Compound	Space group	Case	Functional	Remark	Result	observed
NiTaTi2	P4/mmm	-	HISS	-	elastic Debye temperature θD 391.9 K	-
MoZr5	Cmmm	-	DFT-r2SCAN	without LO-TO splitting	highest Γ-point phonon frequency 193 cm-1	-
Co3NiSc6Zn2	I4mm	-	PET-OMat-S (machine-learned potential)	-	bulk modulus K 93 GPa	-
Y6Sb3Te2Se	C2/m	-	DFT-PBEsol	-	volume per atom 27.5 Å^3/atom	-
AgAu2Pd2Sn	P-4m2	-	DFT-PBEsol	-	lowest optical-branch frequency at the BZ center (negative for an imaginary mode) 63.03 cm-1	-
CoNiPt4	P4/mmm	+1.5% strain applied along the [100] axis	DFT-HSE06	-	volume per atom 14.4 Å^3/atom	-
GeK2SeTe	P2_1/m	-	DFT-PBEsol	-	cell parameter a 8.879 Å; b 4.249 Å; length of lattice vector c 9.493 Å; ρ_calc 3.382 g/cm³; mean nearest-neighbour distance 2.824 Å; interaxial angle β in the conventional cell 101.5 °	-
Si5GeSn4	R3m	at 1 GPa	DFT-r2SCAN	-	cell parameter a 4.172 Å; length of lattice vector c 50.99 Å; ρ_calc 4.459 g/cm³; mean nearest-neighbour distance 2.442 Å; shortest center-to-vertex distance in the Sn coordination polyhedron 2.568 Å; longest Sn bond length in the first coordination shell 2.816 Å	-
TiAg2Au	I4/mmm	-	WC	without LO-TO splitting	highest Γ-point phonon frequency 223 cm-1	-
AsClSe	C2/m	at 3 GPa	rVV10	-	longest Se bond length in the first coordination shell 2.587 Å; change in cell volume -7.778 %	-
Al2C2Nb	R-3m	-	DFT-PBEsol	-	lowest optical-branch frequency at the BZ center (negative for an imaginary mode) 201.6 cm-1	-
CdMg2Se4Zn	Amm2	-	r2SCAN-L	-	volume per atom 25.9 Å^3/atom	-
GaLaRh	C2/m	-	DFT-PBEsol	-	calculated bandgap 0.00 eV	-
MgBi2HfO6	R3	+4.5% shear strain between [11-20] and [0001]	DFT-r2SCAN	-	strain energy 3.004 meV per atom; shear stress τ 1.557 GPa	-
CaFeOS	P2_1	-	HISS	-	calculated bandgap 4.06 eV	CaFeOS (polar hexagonal layered, CaZnOS type, P63mc): band gap 1.43 eV (powder, diffuse reflectance UV-visible spectroscopy)
PbHgSeTe	P-6m2	-	r2SCAN+rVV10	-	N(E) within ~0.2 eV of EF 0.117 states/eV per atom	-
AlB2N3	Imm2	at 8 GPa	DFT-PBEsol	-	lowest optical-branch frequency at the BZ center (negative for an imaginary mode) 348.5 cm-1; lattice thermal conductivity at room temperature, averaged over x, y and z 186.2 W/(m·K); average κL at room temperature (isotopically pure) 197.8 W/(m·K)	-
Hf4Nb4AlIn	Cmmm	-	DFT-HSE06	-	calculated bandgap 0.00 eV	-
GeSi3	P-4m2	+4.5% shear strain between [100] and [001]	PBEsol on HSE06 bands + SOC	-	hole mobility μh at room temperature (averaged over directions) 2465 cm²/Vs	-
boron monosulfide (BS)	Fmm2	-	HSE06+D3(BJ)	-	calculated bandgap 2.95 eV	BS (rhombohedral (r-BS), R-3m): optical gap 3.1 eV (powder, absorption onset at 400 nm, p-type, UV-vis absorption)
BiCsNa2	Pmmn	-1.5% [010] uniaxial strain, lateral dimensions fixed	HSE12s	-	calculated bandgap 0.44 eV	-
CdHg3Te4	I-42m	-	Stillinger-Weber (force field)	-	volume per atom 33.8 Å^3/atom	-
tin(II) iodide (SnI2)	R-3m	same cell size and shape as PbI2	DSH	-	calculated min. direct gap 2.797 eV	SnI2 (layered 2H-PbI2 type (1T) monolayer, P-3m1): band gap 2.94 eV (monolayer, film, scanning tunnelling spectroscopy)
Ca4GaInIr2N2	I4/mmm	-	MACE-MPA-0 (machine-learned potential)	-	bulk modulus K 62 GPa	-
Ge2MgRu2	I4/mmm	-	PBEsol+DMFT	-	largest paramagnetic-state d-shell local moment at long times 0.033 μB; maximum instantaneous local moment of a d shell 1.420 μB; quasiparticle mass enhancement 1/Z 1.146	-
MoTaW3	I4mm	-	DFT-PBEsol	-	bulk modulus K 291 GPa	-
AgMoRu5W	Amm2	-	DFT-HSE06	-	calculated bandgap 0.00 eV	-
Sc4SiO8	C2/m	-	DD-r2SCANH	-	calculated bandgap 6.43 eV	-
Al3AsPSb	P3m1	-	mTASK	-	calculated min. direct gap 2.329 eV	-
AlMg2Sc	P4/mmm	-	DFT (LDA)	-	volume per atom 19.6 Å^3/atom	-
Cu3Mg2S4Te	R3m	+1.5% strain applied along the [0001] axis	DFT-HSE06	-	calculated bandgap 0.00 eV	-
Au2BaSn2	I4/mmm	-	SOGGA	-	lowest optical-branch frequency at the BZ center (negative for an imaginary mode) 46.88 cm-1	-